| crystal | symmetry | system | theory | result | expt. |
|---|---|---|---|---|---|
| CaWO4 | P2/c | temp. 300 K | r2SCAN | lattice contribution to the thermal conductivity 3.1 W/mK; lattice thermal conductivity without isotope scattering 3.1 W/mK; lattice thermal conductivity κL for 100 nm grains 2.7 W/mK; lattice component of thermal diffusivity 1.3 mm²/s; volumetric specific heat at constant volume 2.43 MJ/(m³ K); heat-capacity-weighted relative anharmonic linewidth (% of phonon frequency) 3.2 | CaWO4 (I41/a): thermal conductivity 4.6 W/(m K) (single crystal) |
| CaB4O7 | Pmn21 | - | r2SCAN | electron-phonon contribution to the band gap temperature coefficient at 300 K (fixed lattice) -0.72 meV/K; band gap ZPR at fixed lattice parameters -860 meV; electron-phonon renormalization of the band gap at 300 K (fixed lattice) -983 meV | - |
| CdS | R3m | - | r2SCAN+rVV10 | upper limit of the phonon spectrum 301 cm^-1; ⟨ωph⟩ 174 cm^-1; first-moment Debye temperature 335 K; width of the widest forbidden frequency range between phonon bands 86 cm^-1; vibrational energy at 0 K 32.4 meV atom⁻¹; specific heat at constant volume at 298 K 0.320 kJ/(kg K) | CdS (P63mc): Debye temperature 215 K (from elastic constants, low-temperature limit, T = 0) |
| Fe5SiB2 | I4/mcm | - | PBEsol | ρa(300 K) 62 μΩ-cm; ρc(300 K) 91 μΩ-cm | resistivity 120 μΩ cm (polycrystal, 295 K) |
| Ba2P2TeO9 | P-1 | temp. 300 K | r2SCAN | percentage ratio of third-order to harmonic forces under classical thermal sampling 13; four-phonon percentage of the total scattering rate of heat-carrying phonons 26; Wigner coherence term as a percentage of total κL 19 | - |
| Sr9Cu2Zn4O14 | C2/m | electrons | r2SCAN with spin–orbit coupling | maximum S²σ/τ at 300 K 4.1 ×10¹⁰ W/(m K² s); maximum S²σ/τ at 600 K 9.0 ×10¹⁰ W/(m K² s); maximum S²σ/τ at 900 K 13 ×10¹⁰ W/(m K² s) | - |
| PbSb2Te4 | R-3m | - | r2SCAN+rVV10 | upper limit of the phonon spectrum 166 cm^-1; ⟨ωph⟩ 84 cm^-1; first-moment Debye temperature 161 K; width of the widest forbidden frequency range between phonon bands 0 cm^-1; vibrational energy at 0 K 15.6 meV atom⁻¹; specific heat at constant volume at 298 K 0.179 kJ/(kg K) | - |
| hexagonal YSF | - | - | r2SCAN | nearest-neighbour Y–F distance 2.33 Å; nearest-neighbour Y–S distance 2.74 Å | - |
| FeVSbO6 | P4_2nm | - | r2SCAN+U | magnetic moment 0.0 μB/atom | - |
| La2OSeF2 | R-3m | - | r2SCAN | electronic contribution to the dielectric constant 4.55; ionic contribution to the dielectric constant 11.2; index of refraction 2.13; optical birefringence 0.039; sub-bandgap reflectance 0.131; electronic part of the polarisability (αel) 14.4 Å³ per formula unit | - |
| ordered Cd0.2Zn0.8Se | R3m | temp. 300 K | r2SCAN | median MFP of heat-carrying phonons 69 nm; v_median of heat-carrying phonons 2.1 km/s; median lifetime of heat-carrying phonons 32 ps | - |
| Ca4Ta6O19 | I23 | n-type conduction | HSE06 with spin–orbit coupling | thermopower at 600 K for a doping level of 1e+18 cm⁻³ -528 μV/K; thermopower at 600 K for a doping level of 1e+19 cm⁻³ -332 μV/K; thermopower at 600 K for a doping level of 1e+20 cm⁻³ -151 μV/K; thermopower at 600 K for a doping level of 1e+21 cm⁻³ -42 μV/K | - |
| Ba2ScAlSe5 | Cmc2_1 | temp. 300 K | r2SCAN+rVV10 | lattice thermal conductivity along the a axis 3.5 W/mK; phonon thermal conductivity along b 1.0 W/mK; κL along c 1.4 W/mK | - |
| wurtzite BN | - | - | r2SCAN | vibrational free energy F_vib at T = 50 K 159 meV atom⁻¹; vibrational free energy F_vib at T = 100 K 159 meV atom⁻¹; vibrational free energy F_vib at T = 200 K 158 meV atom⁻¹; vibrational free energy F_vib at T = 298 K 156 meV atom⁻¹; vibrational free energy F_vib at T = 600 K 132 meV atom⁻¹; vibrational free energy F_vib at T = 1000 K 58 meV atom⁻¹ | - |
| SrAgAs | P6_3/mmc | - | r2SCAN | rms displacement of Sr along c at 298 K 0.099 Å; root-mean-square displacement of strontium perpendicular to the c axis at 298 K 0.106 Å; rms displacement of Ag along c at 298 K 0.131 Å; root-mean-square displacement of silver perpendicular to the c axis at 298 K 0.101 Å; rms displacement of As along c at 298 K 0.128 Å; root-mean-square displacement of arsenic perpendicular to the c axis at 298 K 0.086 Å | - |
| MgBeSi2P4 | I-4 | at 600 K | r2SCAN | lattice contribution to the thermal conductivity 15 W/mK; lattice thermal conductivity without isotope scattering 15 W/mK; lattice thermal conductivity κL for 100 nm grains 8.6 W/mK; lattice component of thermal diffusivity 7.3 mm²/s; volumetric specific heat at constant volume 2.08 MJ/(m³ K); heat-capacity-weighted relative anharmonic linewidth (% of phonon frequency) 1.1 | - |